DFT results

* SnHgCu2STe3 (space group Cm, No. 8), under uniaxial strain of +3% in the [010] direction, other dimensions fixed: PET-OMAD-S (machine-learned potential) E_strained − E_unstrained 6.142 meV atom⁻¹, uniaxial stress σ (positive in tension) 2.372 GPa
* Zr2TiCo3Cu6 (space group Fmmm), -0.8% biaxial strain in the (001) plane: HISS calculated band gap 0.0 eV
* CdHgSeTe (space group R3m, No. 160): r2SCAN theoretical density 6.660 g cm⁻³, mean nearest-neighbor separation 2.709 Å, unit cell dimension a 4.514 Å, c-axis length 22.02 Å, Cd-site bond length averaged over the 4 nearest neighbours 2.765 Å
* In2TeSe (space group P3m1), P3m1 order with 0% unlike pairs: rev-vdW-DF2 relative energy vs. the P-6m2 ordering with 33% heteroatomic pairs 0.698 meV atom⁻¹
* BiBa2KO5 (space group Immm, No. 71): PBEsol atomic volume 19 A^3/atom
* PtHf2Ge (space group P21/m, No. 11), +1% (001) biaxial strain: HSE06 calculated band gap 0.0 eV
* SnZrTiS6 (space group R-3, No. 148), R-3 site ordering, fraction of unlike pairs = 100%: SevenNet-l3i5 (machine-learned potential) (remark: doubtful: it includes the strain energy of another functional's geometry) total energy with respect to the R3-ordered phase -0.379 meV atom⁻¹
* CdAg3KC6N6 (space group P312, No. 149): r2SCAN ΔEf 0.2 eV atom⁻¹
* ZnSn2Pb2S5 (space group R3m, No. 160): MACE-MPA-0 (machine-learned potential) (remark: doubtful: it relaxed to a cell whose proportions differ from the given one's by over 8%) lowest zone-centre optic mode frequency (negative when imaginary) -28.20 cm^-1
* Ag7V5 (space group C2/m, No. 12): PET-OMat-S (machine-learned potential) K0 97 GPa
* SO2 (space group Aea2, No. 41), uniaxial [100] strain of +0.8%: HSE06+D3 (remark: doubtful: two programs disagree under rev-vdW-DF2) c-axis length 6.264 Å [experimental value: SO2 (Aea2): a = 6.07, b = 5.94, c = 6.14 Å (143 K, diffraction, on the paper's own axes)]
* Cd4MgSSe4 (space group R3m, No. 160): PET-OMat-S (machine-learned potential) atomic volume 29 A^3/atom
* Al3B5N8 (space group P-6m2), at 2 GPa: MACE-MPA-0+D3(BJ) (machine-learned potential) atomic volume 11 A^3/atom
* guanajuatite (Bi2Se3): HSE06 calculated Eg (direct) 1.516 eV [experimental value: Bi2Se3 (tetradymite, R-3m): band gap 0.27 eV (298 K)]
* delta′-Ti2N: r2SCAN unit cell dimension a 4.135 Å, c-axis length 8.863 Å, theoretical density 4.810 g cm⁻³, mean nearest-neighbor separation 2.052 Å, shortest N–neighbor distance in the first coordination shell 2.052 Å, first-shell N bond distance (max.) 2.074 Å [experimental value: a = 4.14, c = 8.805 Å (α, tetragonal); Ti2N (P42/mnm): density 4.91 g/cm³ (X-ray density)]
* Al7Co5 (space group Amm2, No. 38), applied [100]–[010] shear of +1.5%: GAM density of states within about 0.4 eV of the Fermi energy 0.852 states/eV per atom, spin polarization around the Fermi energy -43.34 %, largest atomic spin magnetic moment 1.195 μB
* ZrInN2 (space group Fd-3m, No. 227): LDA (remark: doubtful: it includes the strain energy of another functional's geometry) ΔEf -1.1 eV atom⁻¹
* Au2Ag5 (space group I4/mmm, No. 139), +2% (100) biaxial strain: r2SCAN (remark: doubtful: the k-mesh, or the interpolation on it, may be too coarse) density of states within about 0.2 eV of the Fermi energy 0.239 states/eV per atom
* GaBN2 (space group R3m): TASK calculated Eg (direct) 4.448 eV
* In2GeS4 (space group I-4m2), at 2 GPa: PBEsol density of states within about 0.2 eV of the Fermi energy 0.173 states/eV per atom
* Gd2Fe2O3Se2 (space group I4/mmm): HSE06 (remark: doubtful) calculated band gap 1.0 eV
* CdS2O7 (space group P-1, No. 2): DD-r2SCANH calculated Eg (direct) 9.178 eV
* ordered RhIn0.2Al0.8 (space group P4/mmm, No. 123): LDA atomic volume 14 A^3/atom
* InTi4C2O (space group P-6m2, No. 187): HISS K0 191 GPa